Calculated properties

G0W0 with spin-orbit coupling gives ZnCrO4 (Cmcm) a calculated bandgap of 3.8 eV. r2SCAN+rVV10, averaged at 300 K predicts that BiSbI<sub>2</sub> (C2/m) has an average effective mass of holes of 0.56 m_0. r2SCAN+rVV10 gives Cs<sub>2</sub>KSc<sub>3</sub>Hf<sub>2</sub>S<sub>10</sub> (Cm) a density of 3.85 g/cc, a decomposition energy (negative if stable) of 8 meV/atom and a cohesive energy of 5.30 eV atom⁻¹. HSE06+D3 gives YAgTe<sub>2</sub> (P-42<sub>1</sub>m) a volume of 28 Å³ per atom. r2SCAN+rVV10 gives alpha-terbium metaborate a static ε<sub>r</sub> of 9. r²SCAN predicts that potassium hexafluoroprotactinate(V) (KPaF<sub>6</sub>) (R-3) has a formation energy from the elements of -3.8 eV atom⁻¹. r2SCAN, for the best-conducting or the mean polarisation predicts that KAlGe (P4/nmm) has an energy of the lowest-lying plasmon mode for the most conducting or the mean polarization of 0.67 eV. r²SCAN gives Lu<sub>2</sub>PtSi (Fm-3m) a solar-weighted absorptance of a planar surface of 42 %, a −Re(ε)/Im(ε) at a wavelength of 633 nm of 0.25, a 633 nm reflectivity of 51 %, a T<sub>vis</sub> (daylight, 10 nm thick film) of 37 %, a reflectance difference between polarizations at 633 nm of 0 points and a ratio of the second-largest to the largest principal plasma energy of 1. r²SCAN gives KCd6As4 (R-3m) a formation energy from the elements of -0.2 eV atom⁻¹. PBEsol, at 300 K with vibrations predicts that GaAl<sub>4</sub>GeSb<sub>4</sub> (I-4) has a PBEsol volume at 300 K including vibrational effects of 28.00 Å³ per atom. r2SCAN+rVV10 predicts that La<sub>4</sub>H<sub>9</sub> (P4/mmm) has a volume of 14 Å³ per atom. r2SCAN+rVV10 predicts that bismuth selenoiodide (BiSeI) (Pmmn) has a density of 6.39 g/cc, a decomposition energy (negative if stable) of 45 meV/atom and a cohesive energy of 2.68 eV atom⁻¹. Experiment gives BiSeI (Pnma) a density of 7.16 g/cm³ (298 K, X-ray). r²SCAN predicts that PrPd2In (Fm-3m) has a density of 9.36 g/cc, a decomposition energy (negative if stable) of 83 meV/atom and a total density of states (TDOS) at E<sub>F</sub> of 0.60 per eV per atom. r2SCAN+rVV10 predicts that Ba<sub>2</sub>CdP<sub>2</sub> (Cmc2<sub>1</sub>) has a formation energy from the elements of -1.1 eV atom⁻¹. r2SCAN+rVV10 gives Sr3Cu4 (R-3m) a density of 4.60 g/cc, a decomposition energy (negative if stable) of 17 meV/atom, a cohesive energy of 3.22 eV atom⁻¹ and a total density of states (TDOS) at E<sub>F</sub> of 0.49 per eV per atom. r²SCAN gives NbBeZnB<sub>2</sub> (I-4m2) a net spin moment of 0.0 μB per atom. HSE06 gives Hg<sub>2</sub>P<sub>3</sub>Cl (C2/c) a volume of 22 Å³ per atom. r²SCAN predicts that GeNbS<sub>4</sub> (P-3m1) has a formation energy from the elements of -0.7 eV atom⁻¹. PBEsol gives KPd<sub>3</sub>HgSe<sub>2</sub> (R-3m) an intrinsic (phonon-limited) resistivity along the easy transport direction at 300 K of 7.25 μΩ-cm, a ratio of the resistivity along the least conductive direction to that along the most conductive of 28.60 and a 300 K nanowire resistivity for a square cross section 8 nm on a side of 16.3 μΩ-cm. r²SCAN predicts that Ba3W2O9 (R-3c) has a volume of 15 Å³ per atom. When Ba3W2O9 (R-3c) is measured, the volume is 14.80 Å³/atom (diffraction). r2SCAN+rVV10, from the optical spectrum gives AuTeSe (P2/c) a ħω_p (Drude) of 1.54 eV. r2SCAN+rVV10, for the best-conducting or the mean polarisation gives Mg2SbN (P63/mmc) a photon energy at which the imaginary part of the interband dielectric function reaches 1 (highest-conductivity polarization or polarization average) of 0.86 eV. HSE06 predicts that Rb2NiCl6 (Fm-3m) has a calculated minimum direct energy gap of 1.69 eV. HSE06 gives potassium fluoroselenite (KSeO<sub>2</sub>F) (Pnma) a calculated minimum direct energy gap of 4.90 eV.